Calculated properties

Cr2CoGaO6 [R3], Ni_{Co}, 25% Ni
functional: HSE06 hybrid DFT
calculated maximum bandgap in the neighbourhood of the Fermi energy: 2.391 eV
calculated gap between the highest occupied and lowest unoccupied levels: 0.438 eV
M_tot per cell: 25 Bohr magnetons
maximum spin magnetic moment on a single atom: 2.882 Bohr magnetons

titanium trisulfide, neutral S_{Ti} in a sheet, 32-atom cell
functional: HSE06 hybrid DFT
calculated maximum bandgap in the neighbourhood of the Fermi energy: 0.527 eV
calculated gap between the highest occupied and lowest unoccupied levels: 0.527 eV

InGa3Te2Se2 [R3m]
functional: r2SCAN+D3(BJ)
calculated maximum bandgap in the neighbourhood of the Fermi energy: 0.579 eV
calculated gap between the highest occupied and lowest unoccupied levels: 0.579 eV

tin arsenide, P_{As} in a sheet, 1 in 18
functional: HISS
calculated maximum bandgap in the neighbourhood of the Fermi energy: 2.047 eV
calculated gap between the highest occupied and lowest unoccupied levels: 2.047 eV

CdMn2Br6, neutral V_{Mn} in a sheet, 36-atom cell
functional: r2SCAN meta-GGA
calculated maximum bandgap in the neighbourhood of the Fermi energy: 2.133 eV
calculated gap between the highest occupied and lowest unoccupied levels: 0.000 eV

cesium plutonyl chloride [C2/m], N_{O}, 25% N
functional: DFT (PBEsol)
calculated maximum bandgap in the neighbourhood of the Fermi energy: 0.421 eV
calculated gap between the highest occupied and lowest unoccupied levels: 0.041 eV

VTiTaO6 [P4_2nm]
functional: HSE06 hybrid DFT
remark: doubtful
calculated maximum bandgap in the neighbourhood of the Fermi energy: 2.504 eV

Ga8TeSe4S3 [P3m1]
functional: HSE06+D3(BJ)
calculated maximum bandgap in the neighbourhood of the Fermi energy: 1.105 eV
calculated gap between the highest occupied and lowest unoccupied levels: 1.105 eV

Ba4OBr6 [P63mc], Sr substituting for Ba (10-fold site), 1 in 16
functional: DD-r2SCANH
calculated maximum bandgap in the neighbourhood of the Fermi energy: 7.101 eV
calculated gap between the highest occupied and lowest unoccupied levels: 7.101 eV

In2Ga5P6As [P1], neutral V_{P} (site 1 of 6), 42-atom cell
functional: r2SCAN+rVV10
calculated maximum bandgap in the neighbourhood of the Fermi energy: 0.270 eV
calculated gap between the highest occupied and lowest unoccupied levels: 0.000 eV

α-germanium selenide
functional: GW (G0W0 from r2SCAN)
calculated maximum bandgap in the neighbourhood of the Fermi energy: 1.244 eV
calculated gap between the highest occupied and lowest unoccupied levels: 1.244 eV
measured: band gap 1.0 eV (single crystal, optical absorption)

Pb2TiSnO6 [R3], Bi substituting for Pb (site 2 of 2), 1 in 8
functional: HSE06 hybrid DFT
calculated maximum bandgap in the neighbourhood of the Fermi energy: 2.974 eV
calculated gap between the highest occupied and lowest unoccupied levels: 0.065 eV
M_tot per cell: 1 Bohr magnetons
maximum spin magnetic moment on a single atom: 0.226 Bohr magnetons

HfZr2Pt4Sb4 [Fmm2]
functional: DD-RSH-CAM
calculated maximum bandgap in the neighbourhood of the Fermi energy: 1.102 eV
calculated gap between the highest occupied and lowest unoccupied levels: 1.102 eV

2H-CuAlO2 [P63/mmc], Se substituting for O, 1 in 16
functional: HSE06 hybrid DFT
calculated maximum bandgap in the neighbourhood of the Fermi energy: 2.693 eV
calculated gap between the highest occupied and lowest unoccupied levels: 2.693 eV

ScSbSeTe2 [P1], neutral Te-on-Sb antisite (site 2 of 3), 30-atom cell
functional: rVV10
calculated maximum bandgap in the neighbourhood of the Fermi energy: 0.395 eV
calculated gap between the highest occupied and lowest unoccupied levels: 0.000 eV

cristobalite silica [P4_12_12], neutral Si_{i}, 24-atom cell
functional: LAK
calculated maximum bandgap in the neighbourhood of the Fermi energy: 2.763 eV
calculated gap between the highest occupied and lowest unoccupied levels: 1.745 eV
measured: undoped SiO2 (phase not stated): band gap 9.0 eV (indirect)

Cd2HgS3 [Cm], P_{S} (site 2 of 6), 1 in 18
functional: DFT (PBEsol)
calculated maximum bandgap in the neighbourhood of the Fermi energy: 0.419 eV
calculated gap between the highest occupied and lowest unoccupied levels: 0.000 eV

Sc2S3 [Fddd], Pt substituting for Sc (site 1 of 2), 1 in 16
functional: HISS
calculated maximum bandgap in the neighbourhood of the Fermi energy: 1.322 eV
calculated gap between the highest occupied and lowest unoccupied levels: 1.322 eV
M_tot per cell: 1 Bohr magnetons
maximum spin magnetic moment on a single atom: 0.484 Bohr magnetons
measured: undoped Sc2S3 (Fddd): band gap 2.53 eV (powder, diffuse reflection spectroscopy)

In3GaAl4Sb8 [Pm], neutral V_{In} (site 3 of 3), 32-atom cell
functional: r2SCAN meta-GGA
calculated maximum bandgap in the neighbourhood of the Fermi energy: 0.448 eV
calculated gap between the highest occupied and lowest unoccupied levels: 0.000 eV

Rb2SnTe5 [Fmmm], As_{Te} (6-fold site), 1 in 20
functional: HSE06 hybrid DFT
calculated maximum bandgap in the neighbourhood of the Fermi energy: 0.768 eV
calculated gap between the highest occupied and lowest unoccupied levels: 0.768 eV
M_tot per cell: 1 Bohr magnetons
maximum spin magnetic moment on a single atom: 0.357 Bohr magnetons

SnSb2Te4 [R-3m], Cd_{Sn}, 1 in 4
functional: HSE06 hybrid DFT
calculated maximum bandgap in the neighbourhood of the Fermi energy: 0.559 eV
calculated gap between the highest occupied and lowest unoccupied levels: 0.559 eV

LiF2H [R-3m], neutral V_{Li}, 32-atom cell
functional: r2SCAN meta-GGA
calculated maximum bandgap in the neighbourhood of the Fermi energy: 9.107 eV
calculated gap between the highest occupied and lowest unoccupied levels: 0.000 eV

Cd2ZnS3 [Cm], As_{S} (site 5 of 6), 1 in 18
functional: r2SCAN+D3(BJ)
calculated maximum bandgap in the neighbourhood of the Fermi energy: 1.241 eV
calculated gap between the highest occupied and lowest unoccupied levels: 0.141 eV

Ga3PAs2 [P3m1], neutral P_{Ga} (site 2 of 6), 36-atom cell
functional: B1WC
calculated maximum bandgap in the neighbourhood of the Fermi energy: 0.736 eV
calculated gap between the highest occupied and lowest unoccupied levels: 0.736 eV

Pb6Se5Te [C2/m], neutral Se_{Pb} (site 1 of 2), 36-atom cell
functional: TASK
calculated maximum bandgap in the neighbourhood of the Fermi energy: 0.957 eV
calculated gap between the highest occupied and lowest unoccupied levels: 0.000 eV

Zn2SiO4 [I-42d], Na substituting for Si, 1 in 6
functional: r2SCAN meta-GGA
calculated maximum bandgap in the neighbourhood of the Fermi energy: 2.197 eV
calculated gap between the highest occupied and lowest unoccupied levels: 0.000 eV
measured: undoped Zn2SiO4 (willemite, R-3): band gap 5.4 eV

stannite Cu2ZnSiS4 [I-42m]
functional: HSE06 hybrid DFT
calculated maximum bandgap in the neighbourhood of the Fermi energy: 2.586 eV
calculated gap between the highest occupied and lowest unoccupied levels: 2.586 eV
measured: Cu2ZnSiS4 (α, orthorhombic): band gap 3.04 eV

KAgSe [P4/nmm], Pb substituting for Ag, 1 in 8
functional: HSE06 hybrid DFT
calculated maximum bandgap in the neighbourhood of the Fermi energy: 1.351 eV
calculated gap between the highest occupied and lowest unoccupied levels: 0.000 eV

chalcopyrite-type CuPN2
functional: HSE06 hybrid DFT
calculated maximum bandgap in the neighbourhood of the Fermi energy: 3.336 eV
calculated gap between the highest occupied and lowest unoccupied levels: 3.336 eV

GaAl6Sb7 [R3m], neutral Al vacancy (site 5 of 6), 42-atom cell
functional: HSE06 hybrid DFT
remark: doubtful: a hybrid seldom loses a moment, so this one has probably kept a false state from its start
calculated maximum bandgap in the neighbourhood of the Fermi energy: 0.460 eV
calculated gap between the highest occupied and lowest unoccupied levels: 0.000 eV
M_tot per cell: 0.000 Bohr magnetons
maximum spin magnetic moment on a single atom: 0.001 Bohr magnetons

In6ReO12 [R-3], neutral Cu interstitial, 38-atom cell
functional: HISS
remark: doubtful
calculated maximum bandgap in the neighbourhood of the Fermi energy: 1.322 eV

β-aluminum titanate
functional: WC
calculated maximum bandgap in the neighbourhood of the Fermi energy: 3.104 eV
calculated gap between the highest occupied and lowest unoccupied levels: 3.104 eV